formula, space group, case, functional, remark, result, observed
CsK4ClI4, Immm, -, PBEsol, -, electron effective mass 0.35 m_e, -
rhombohedral Au3Al, R-3m, -, r2SCAN+SOC, -, cell volume per atom 17.1 Å³ per atom, -
ZnAl2O4 spinel, Fd-3m, -2% biaxial strain in the (110) plane, PBEsol, -, cell volume per atom 9.2 Å³ per atom, unstrained ZnAl2O4 (Fd-3m): volume = 9.44 Å³/atom (diffraction)
cubic TaVMoIr, F-43m, -, r2SCAN, -, λ 0.719; electron mean free path (EMFP) at room temperature 2.363 nm, -
orthorhombic TiW, Cmm2, -, r2SCAN, -, density ρ 11.85 g/cm3; mean nearest-neighbor separation 2.706 angstrom; unit-cell parameter a 3.164 angstrom; lattice parameter b 4.554 angstrom; cell parameter along the c axis 13.53 angstrom; average first-shell bond length around the Ti site 2.932 angstrom, -
tetragonal Sr2Ca2Ru4SiGe3, I4mm, "+2.4% equibiaxial strain in (001), other strain components zero", HSE06, -, theoretical energy gap 0.00 eV, -
tetragonal LaCo2Ge2, I4/mmm, constrained to the LaAu2Ge2 lattice, WC, -, density of states within about 0.2 eV of the Fermi energy 0.782 states/eV per atom; DOS spin polarization near E_F 15.05 %; maximum spin magnetic moment on a single atom 0.813 Bohr magnetons, -
monoclinic K3Rh3Te5Se, Cm, -, PET-OMat-S (machine-learned potential), -, bulk modulus 40 GPa, -
trigonal zinc selenide, P3m1, constrained to the ZnS lattice, r2SCAN, without LO-TO splitting, highest Γ-point phonon frequency 294 cm⁻¹, "unstrained ZnSe (zinc blende, F-43m): highest zone-centre phonon = 205 cm⁻¹ (powder, 300 K, Raman scattering)"
tetragonal Nb2Mn, I4/mcm, -, r2SCAN, -, density of states within about 0.2 eV of the Fermi energy 1.038 states/eV per atom; DOS spin polarization near E_F -8.52 %; maximum spin magnetic moment on a single atom 2.258 Bohr magnetons, -
hexagonal TaTe, P-6m2, -, PBEsol, -, density of states within about 0.4 eV of the Fermi energy 0.717 states/eV per atom; frequency of the highest optical mode at Γ in the computed cell 206.4 cm⁻¹, -
monoclinic NbAgAu3, Cm, -, optB88-vdW, -, theoretical energy gap 0.00 eV, -
AuInPd2, P4/mmm, -, PBEsol, -, density of states within about 0.2 eV of the Fermi energy 0.297 states/eV per atom; elastic stiffness constant C11 162.0 GPa; elastic stiffness constant C12 173.5 GPa; elastic stiffness constant C13 145.5 GPa; elastic stiffness constant C33 227.0 GPa; elastic stiffness constant C44 65.79 GPa, -
tetragonal CuAgMnSnSe4, I-4, constrained to the CuAgHgSnSe4 lattice, PBEsol+DMFT, -, largest screened d-shell local moment in the paramagnetic phase 4.557 Bohr magnetons; largest equal-time local magnetic moment of any d shell 4.596 Bohr magnetons, -
monoclinic K2C4N4IBr, C2/m, -, HSE06+BSE, -, E_B of the lowest-lying direct exciton 2.217 eV; n_BSE(589 nm) 1.712, -
orthorhombic K2Li2HfTe4, C222, -, rev-vdW-DF2, -, m_h* (harmonic average over directions) 0.619 m_e, -